Computed values

crystal & symmetry & system & functional & remark & result & measured \\
\hline
AuCoO2 & P63/mmc & - & DFT-r2SCAN & - & volume 10.9 Å³ per atom & - \\
Heusler MnPd$_2$In & - & - & TPSS & - & volume 16.1 Å³ per atom & - \\
TeSe$_2$ & C2/m & under uniaxial strain of +1% in the [001] direction & r2SCAN+D3(BJ) & - & calculated smallest direct gap 0.832 eV & - \\
C16 Zr$_2$Ni & I4/mcm & - & DFT-r2SCAN & - & density 7.296 g/cm³; mean distance to the nearest neighbour 2.707 Å; lattice constant a 6.473 Å; lattice constant c 5.240 Å; mean distance from the Zr site to its 15 nearest neighbours 3.154 Å & density = 7.234 g/cm³ (single crystal, 293 K), a = 6.509, c = 5.259 Å (303 K, powder XRD) \\
TaIrPtZn & I$\bar{4}$m2 & - & DFT-HSE06 & - & volume 14.9 Å³ per atom & - \\
HfZr$_2$Ru$_3$ & P4/mmm & - & DFT-r2SCAN & - & volume 17.2 Å³ per atom & - \\
Rh$_3$Cu$_2$In & P4/mmm & - & DFT-HSE06 & - & net moment 0.35 μB per atom & - \\
Ti$_2$Cr & Cmcm & at a pressure of 2 GPa & DFT-HSE06 & without LO-TO splitting & top optical phonon 328 cm⁻¹ & - \\
LaAlSeS & Pm & - & DFT (LDA) & - & energy of formation -1.51 eV per atom & - \\
Ga$_2$At$_3$ & I4$_1$/amd & (110) plane strained biaxially by +1.5% & DFT-PBEsol & - & energy relative to the unstrained cell 1.542 meV/atom; mean in-plane stress, positive in tension 0.459 GPa & - \\
B3N2As & I-4m2 & at 5 GPa & DFT-HSE06 & - & calculated band gap 1.69 eV & - \\
HfPtNiZn & F$\bar{4}$3m & (111) plane strained biaxially by -1% & HSE12+SOC & - & volume 15.0 Å³ per atom & - \\
CdScAu2Si2 & P-6m2 & - & DFT-r2SCAN & - & volume 18.1 Å³ per atom & - \\
NbTi3Sb2P2 & P3m1 & +1.5% uniaxial strain along [0001] & PET-OMat-S (machine-learned potential) & - & volume 18.4 Å³ per atom & - \\
Ca$_3$Al$_2$GaSi$_2$NbO$_{14}$ & C2 & - & DFT-r2SCAN & - & mean distance from Al to its 4 nearest neighbours 1.771 Å; mean distance from Ga to its 4 nearest neighbours 1.843 Å & - \\
Ag3Cu & P4/mmm & - & DFT-PBEsol & - & elastic constant C33 144.9 GPa; elastic constant C44 58.28 GPa; Poisson's ratio (Hill average) 0.363; longitudinal speed of sound in a polycrystal 4.122 km/s; transverse speed of sound in a polycrystal 1.912 km/s; elastic Debye temperature 258.0 K & - \\
LaScGe$_2$O$_7$ & C2 & - & DFT-r2SCAN & doubtful & hole mass (harmonic mean over directions) 1.704 m_e & - \\
SrYPtGa & Amm2 & - & DFT (LDA) & - & density of states within about 0.2 eV of the Fermi level 0.742 states/eV per atom; mean Fermi velocity 3.122 10⁵ m/s & - \\
magnesium indium sulfide (MgIn$_2$S$_4$) & P$\bar{4}$2m & - & BLYP & - & mean electron mass 0.21 electron masses & - \\
CaGa$_3$ & Pm$\bar{3}$m & - & DFT-HSE06 & - & calculated band gap 0.00 eV & - \\
PdIrGe & P6$_3$mc & - & DFT-PBEsol & - & energy of formation -0.29 eV per atom & - \\
Cs$_2$BaCd$_2$Se$_4$ & C2/m & under uniaxial strain of +3.6% in the [100] direction & PET-OMAD-S (machine-learned potential) & - & volume 35.0 Å³ per atom & - \\
ZrVCSi & P$\bar{3}$m1 & - & PET-OMAD-S (machine-learned potential) & - & energy of formation -0.67 eV per atom & - \\
AlSnTe3 & P-31m & - & DD-r2SCANH+SOC & - & calculated band gap 1.14 eV & - \\
RbYS$_2$ & P$\bar{3}$m1 & same cell size and shape as RbScS$_2$ & RS-DDH & - & calculated band gap 3.34 eV & RbYS2 (R-3m): band gap = 4.04 eV (doped, band edge in photoluminescence excitation) \\
AuCuCoSn & P3m1 & - & DFT (LDA) & - & energy of formation 0.14 eV per atom & - \\
Ca$_2$ZnNi$_2$ & Immm & - & DFT (LDA) & - & density of states within about 0.2 eV of the Fermi level 0.509 states/eV per atom & - \\
TaNbPt2 & C2/m & - & r2SCAN+rVV10 & doubtful: it includes the strain energy of another functional's geometry & energy of formation -0.67 eV per atom & - \\
Mg$_3$Cd$_2$ZnSe$_6$ & P3m1 & - & HISS & - & calculated smallest direct gap 2.513 eV & - \\
zinc-blende aluminum nitride & - & under uniaxial strain of +4.5% in the [001] direction & DFT-PBEsol & - & volume 10.6 Å³ per atom & unstrained AlN (P63mc): volume = 10.43 Å³/atom (diffraction) \\
TaNi$_3$ & P6$_3$/mmc & - & DFT-HSE06 & doubtful: it includes the strain energy of another functional's geometry & energy of formation -0.27 eV per atom & - \\
CaSbO2Cl & P21/m & -1% biaxial strain in the (001) plane & DFT-PBEsol & - & volume 18.4 Å³ per atom & - \\